First-principles data

## tetragonal ScInN2 in I-42d
DFT (r2SCAN) results
calculated bandgap: 2.24 eV

## tetragonal HfNb2N3 in I4/mmm
DFT (LDA) results
E_f: -1.68 eV per atom

## antifluorite Mg2Si
PW91 results
calculated minimum direct energy gap: 1.805 eV
expt.: smallest direct gap = 2.27 eV (antifluorite, E0 transition at k = 0, tentative assignment, electroreflectance)

## orthorhombic AgCuIn2 in Pmm2
DFT-PBEsol results
average volume per atom: 18.6 A^3/atom

## hexagonal La2O3 in P-3m1, -2.4% uniaxial strain along [0001]
LAK results
remark: doubtful
hole effective mass mh* harmonically averaged over directions: 1.930 m₀

## trigonal W4Al2CN in P-3m1
DFT-PBEsol results
calculated bandgap: 0.00 eV

## rock-salt LaTe
DFT (LDA) results
elastic modulus C44: 7.88 GPa
unscreened plasma energy averaged over polarisation directions: 5.070 eV
direction-averaged ρλ: 13.52 10⁻¹⁶ Ω m²
ν_VRH: 0.336

## NbRuSi in F-43m, on the lattice of VRuSi
DFT-PBEsol results
density of states within about 0.2 eV of the Fermi energy: 1.047 states/eV per atom
Fermi velocity averaged over the Fermi surface: 3.672 10⁵ m/s

## zinc-blende BP in F-43m
DFT-PBEsol results
average volume per atom: 11.6 A^3/atom
expt.: volume = 11.77 Å³/atom (diffraction)

## fcc Al
DFT-PBEsol results
bulk elastic modulus: 84 GPa
expt.: bulk modulus = 72 GPa (298 K)

## cubic Zr3Al in Pm-3m, at 2 GPa
DFT (LDA) results
average volume per atom: 19.4 A^3/atom
expt.: Zr3Al (Pm-3m) at ambient pressure: volume = 21.18 Å³/atom (diffraction)

## hexagonal CrSi2 in P6422
DFT-PBEsol results
lattice parameter a: 4.367 angstrom
c-axis lattice parameter: 6.316 angstrom
ρ: 5.167 g/cm³
mean nearest-neighbour distance: 2.453 angstrom
expt.: a = 4.42 Å (γ hP9), density = 5 g/cm³ (C40, pycnometry)

## cubic BN in F-43m
non-SCC DFTB (tight binding) results
conduction-band effective mass: 0.53 m₀

## tetragonal W2Al3 in I4/mmm
DFT-PBEsol results
average volume per atom: 15.2 A^3/atom

## hexagonal TiWAlC in P-6m2, on the lattice of HfWAlC
revPBE results
density of states within about 0.2 eV of the Fermi energy: 0.540 states/eV per atom

## trigonal HfMoC in P3m1
PET-OMat-S (machine-learned potential) results
E_f: -0.46 eV per atom